Computed values

At the a learned potential (on structures that it relaxed and DFT didn't) level, HgZn6O7 in R3 (ion: Cu, by: interstitial, directions: 1) shows a MLIP migration barrier of interstitial Cu along the lowest-energy path of 1.45 eV.
At the DFT (r2SCAN) level, 6H-BaRuO3 shows a largest site-resolved magnetic moment of 1.15 μ_B, a spontaneous magnetization of 0.35 T, a magnitude of the spin polarization at the Fermi level of 100 % and an energy change from FM to the most stable non-FM ordering of 15 meV per magnetic atom. In the lab, BaRuO3 (3C cubic perovskite, Pm-3m) shows a saturation moment per atom of 0.16 μB.
At the DFT (r2SCAN) level, Li9Ti20N30 in C2 shows a theoretical density of 4.26 g cm⁻³, a decomposition energy (negative if stable) of 82 meV/atom and an energy of cohesion of 5.80 eV atom⁻¹.
At the r2SCAN+rVV10 level, Cs4Nb20S41 in #156 shows a calculated energy gap of 0.0 eV.
At the DFT-LDA level, V5S8 in C2/m (compare: elements) shows a V_LDA of 14.94 Å³ per atom, an E_f (LDA) of -1.097 eV atom⁻¹ and a maximum atomic moment m_max within the LDA of 1.01 μ_B.
At the r2SCAN+U level, Li2Ni31O32 in #164 shows an elastic shear modulus of 106 GPa and a Young's modulus of 271 GPa.
At the hybrid DFT (HSE06) level, InNbO3 in #99 shows a calculated lowest direct bandgap of 1.76 eV.
At the DFT (r2SCAN) level, TiCoGe in F-43m (remark: the magnetic order is undecided) shows a largest site-resolved magnetic moment of 0.45 μ_B, a spontaneous magnetization of 0.26 T, a magnitude of the spin polarization at the Fermi level of 89 % and an energy change from FM to the most stable non-FM ordering of 3 meV per magnetic atom.
At the DFT (r2SCAN) level, Nb2MoCN2 in #187 shows a cell volume per atom of 11 Å³ per atom.
According to r2SCAN+U, a neutral O vacancy in NaMn5Al4Si5O20(AsO4) in #120 (O-rich conditions) has an E_f of 2.9 eV.
According to DFT (r2SCAN), Sc2V2O7 in #227 has a theoretical density of 4.44 g cm⁻³, a decomposition energy (negative if stable) of 73 meV/atom and an energy of cohesion of 6.52 eV atom⁻¹.
According to DFT (r2SCAN), HfPt11B3 in #187 has a cell volume per atom of 14 Å³ per atom.
At the DFT (r2SCAN) level, Ba3Sr3In2Ir2O12 in #155 shows a net magnetization of 0.0 Bohr magnetons per atom.
At the r2SCAN+U level, NaTl2CrF6 in #225 shows a theoretical density of 6.66 g cm⁻³ and a decomposition energy (negative if stable) of -38 meV/atom.
According to hybrid DFT (HSE06), Cu2GeSe3 in #9 has a cell volume per atom of 22 Å³ per atom. Experiment gives it a volume of 21.48 Å³/atom (293 K, diffraction).
According to DFT (r2SCAN), Hf7Pd35Te12(010) in #65 has a specific surface energy of 0.1 J m⁻².
At the DFT (PBEsol) level, the C interstitial in TaNi12Si3 in #229 shows a binding energy of an extra carbon atom to the host lattice of -1.81 eV, a relaxation volume Ω_rel of an interstitial carbon atom of 8.8 Å^3 and a change in total magnetization of the cell upon insertion of one C atom of 0.00 μ_B.
At the r2SCAN+U level, a neutral O vacancy in Rb2CoTe3O12 in #212 shows a net magnetic moment of the vacancy supercell relative to the pristine supercell of 2 μ_B.
According to r2SCAN+D4, As2Se3 in #9 has a calculated energy gap of 1.4 eV. In experiments on As2Se3 (amorphous), the optical gap is 1.76 eV (300 K, liquid quenched).
At the hybrid DFT (HSE06) level, YMgTa2N5 in Cmcm shows a calculated energy gap of 1.0 eV.
According to r2SCAN+U, Mg24Zn4PdV3O32 in #71 has a formation enthalpy of -2.7 eV atom⁻¹.
At the r2SCAN+rVV10 level, In15CmTe8Se16 in #8 shows a theoretical density of 5.17 g cm⁻³, a decomposition energy (negative if stable) of 51 meV/atom and an energy of cohesion of 3.30 eV atom⁻¹.
According to DFT (r2SCAN), PdW4S8 in P63mc has an elastic shear modulus of 38 GPa and a Young's modulus of 97 GPa.
At the DFT (r2SCAN) level, CoCuBeSi in #216 shows a cell volume per atom of 10 Å³ per atom.